As measured, Cu2ZnSnS4 (I-4) has a volume of 20.02 Å³/atom (293 K, diffraction). Cu2ZnSnS4 [Pmn21] was studied in DFT-HSE06, where its volume per atom equals 20.2 A^3/atom.

In experiments on CuGaO2 (Pna21), the volume is 11.90 Å³/atom (293 K, diffraction). Within DFT-r2SCAN, CuGaO2 [Pna21] is found to have a volume per atom of 11.9 A^3/atom.

Within DFT-r2SCAN, BaThP2 [R-3m] is found to have a volume per atom of 30.0 A^3/atom.

Rb5Ce2GdS8 [C2/m] was studied in r2SCAN+rVV10, where its volume per atom equals 29.4 A^3/atom.

Within DFT-r2SCAN, Sc2Zr2GeSi2Se [Cmcm] is found to have a volume per atom of 18.6 A^3/atom.

When MgF2 (P42/mnm) is measured, the volume is 10.87 Å³/atom (diffraction). Within DFT-HSE06, MgF2 [P-3m1] is found to have a volume per atom of 14.1 A^3/atom.

Within DFT-r2SCAN, Hf2MoSi2 [P4/mbm] is found to have a volume per atom of 16.6 A^3/atom.

Within r2SCANh, CuZn7Ge7TaO24 [P1] is found to have a volume per atom of 9.4 A^3/atom.

Within DFT-r2SCAN, Sr2BiCuTi2O9 [Cc] is found to have a volume per atom of 11.9 A^3/atom.

Within DFT-HSE06, CaLaAlSiN4 [P21] is found to have a volume per atom of 13.2 A^3/atom.

As measured, Zr3O (R-3c) has a volume of 17.83 Å³/atom (diffraction). Zr3O [R32] was studied in DFT-r2SCAN, where its volume per atom equals 18.0 A^3/atom.

Within r2SCAN+rVV10, RbYHf2O6 [P21/m] is found to have a volume per atom of 13.2 A^3/atom.